Calculated properties

Na6Cl5I [Cmmm], +1.5% biaxial strain in the (001) plane, other dimensions held | DFT (PBEsol) | average nearest-neighbor distance 2.826 Å | shortest I–neighbor distance in the first coordination shell 2.892 Å | longest I bond length in the first coordination shell 3.104 Å
SnGe4Pb [P21] | DFT (PBE) (remark: doubtful: it includes the strain energy of another functional's geometry) | E_f 0.12 eV per atom
trigonal TiSi2C3 [P3m1, trigonal] | rev-vdW-DF2 | density of states N(E) averaged over approximately EF ± 0.2 eV 0.338 states/eV per atom
tetragonal ScAuTi2O6 [I-42m, tetragonal] | MACE-MPA-0 (machine-learned potential) | atomic volume 11.1 Å^3/atom
tetragonal SnCdS2 [P4/mmm, tetragonal] | vdW-DF-C09 | density of states N(E) averaged over approximately EF ± 0.2 eV 0.177 states/eV per atom
Cs3BrI2 [P4/mmm] | DFT-LDA | bulk modulus B0 19 GPa
trigonal HfSSe [P3m1, trigonal] | optB88-vdW (remark: without LO-TO splitting) | highest-frequency Γ mode without LO–TO splitting 291 cm^-1
beta-nickel monoaluminide | DFT (PBE) | atomic volume 12.1 Å^3/atom [experiment: volume 11.96 Å³/atom (diffraction)]
LiBiBr4, sheet, +0.5% biaxial strain in its plane | DFT-LDA | effective mass of electrons 0.39 m_e
trigonal ordered Cd0.5Hg0.25Zn0.25S [P3m1, trigonal], P3m1 configuration, 40% heteroatomic pairs | Stillinger-Weber (force field) | atomic volume 23.5 Å^3/atom
trigonal Cu7GeSi [P3m1, trigonal], in the unit cell of Co7GeSi | DFT (PBE) | average nearest-neighbor distance 2.402 Å | Cu-site bond length averaged over the 14 nearest neighbours 2.599 Å
tetragonal YPdGaO4 [I4mm, tetragonal] | DFT (PBE) | volumetric mass density 5.727 g/cc | average nearest-neighbor distance 2.038 Å | unit-cell edge length a 3.885 Å | unit-cell edge length c 12.64 Å | Ga-site bond length averaged over the 4 nearest neighbours 1.983 Å
Hf3ZrN4 [Cmmm], -0.75% biaxial strain in the (001) plane | DFT (PBE) | calculated VBM–CBM gap 0.00 eV
monoclinic ZrNb7N8 [P2/m, monoclinic] | PET-OMat-S (machine-learned potential) | lowest Γ-point phonon frequency excluding acoustic modes (imaginary reported as negative) -171.3 cm^-1
monoclinic PdPt2Co3O6 [C2/m, monoclinic], at 16 gigapascals | WC | density of states N(E) averaged over approximately EF ± 0.4 eV 0.245 states/eV per atom
tetragonal LiCuPbN2 [P-4m2, tetragonal] | DFT (PBE) | elastic stiffness c44 23.18 GPa | ν_VRH 0.315 | longitudinal sound velocity vl (polycrystalline) 4.253 km/s | polycrystalline transverse sound velocity 2.210 km/s | elastic Debye temperature θD 308.1 K
trigonal TaSiC2 [P3m1, trigonal] | DFT (PBEsol) | bulk modulus B0 214 GPa
YMg3Si2 [P6/mmm], at 1.5 GPa | PET-MAD-S 1.6 (machine-learned potential) | atomic volume 20.2 Å^3/atom
orthorhombic AuCu3O8 [Amm2, orthorhombic] | LDA (VWN) | density of states N(E) averaged over approximately EF ± 0.4 eV 0.556 states/eV per atom
tetragonal YBiSbO4Br [I4/mmm, tetragonal], +0.75% equibiaxial strain in (001) | HSE06@PBE | calculated lowest direct band-gap energy E_dir 2.525 eV
Rb4Pd3Ni3S8 [C2] | DFT (PBEsol) (remark: doubtful) | effective mass of electrons 1.09 m_e
tetragonal CdZn2S3 [I-4m2, tetragonal], +1% equibiaxial strain in (001) | PET-OMat-S (machine-learned potential) | atomic volume 22.2 Å^3/atom
hexagonal iron telluride, uniaxial strain ε = -1% along [0001] | MACE-MPA-0 (machine-learned potential) | atomic volume 18.4 Å^3/atom [experiment: unstrained FeTe (P63/mmc): volume 17.67 Å³/atom (diffraction)]
monoclinic HfSi3C3Sn [Cm, monoclinic] | PET-OMat-S (machine-learned potential) | lowest Γ-point phonon frequency excluding acoustic modes (imaginary reported as negative) 70.69 cm^-1